| crystal | space group | system | method | remark | V/N [Å^3/atom] | experiment |
|---|---|---|---|---|---|---|
| rhombohedral Nb1 O6 Sc1 Sr2 | R-3 | - | SevenNet-0+D3(BJ) (machine-learned potential) | - | 13 | - |
| cubic Nb1 Ti1 V4 | F-43m | - | HSE06 | - | 15 | - |
| orthorhombic Al1 B1 N2 | Pmc21 | -0.5% biaxial strain in the (001) plane | PBEsol | - | 8 | - |
| hexagonal Al2 Au3 Ca1 | P6/mmm | - | optB86b-vdW | - | 20 | - |
| trigonal As1 Ga1 Ge1 Te1 | P3m1 | - | LDA | doubtful: it relaxed to a cell whose proportions differ from the given one's by over 8% | 25 | - |
| rhombohedral As1 Bi1 Ir1 Li1 O6 | R3 | - | LDA | - | 12 | - |
| orthorhombic Co1 W1 | Pmma | - | PET-OMat-S (machine-learned potential) | - | 13 | - |
| monoclinic Si1 Y1 | P21/m | - | HSEsol | - | 21 | - |
| tetragonal Ba1 P2 V2 | I4/mmm | - | r2SCAN | - | 20 | - |
| orthorhombic Al2 Cu1 | Cmcm | - | r2SCAN | - | 14 | Al2 Cu1 (I4/mcm): volume = 14.96 Å³/atom (diffraction) |
| N | P42/mnm | - | CHGNet 0.3.0+D3(BJ) (machine-learned potential) | - | 20 | - |
| orthorhombic In1 Sn1 Y2 | Amm2 | - | MS1 | - | 28 | - |
| cubic B1 C1 Rh6 Y2 | Fm-3m | - | HISS | - | 14 | - |
| RbLiI2 | Cmcm | - | LDA | - | 36 | - |
| Al4PAsSb2 | P-4m2 | - | SCAN+rVV10 | - | 25 | - |
| ZrNbAl | I4/mmm | - | PBEsol | - | 19 | - |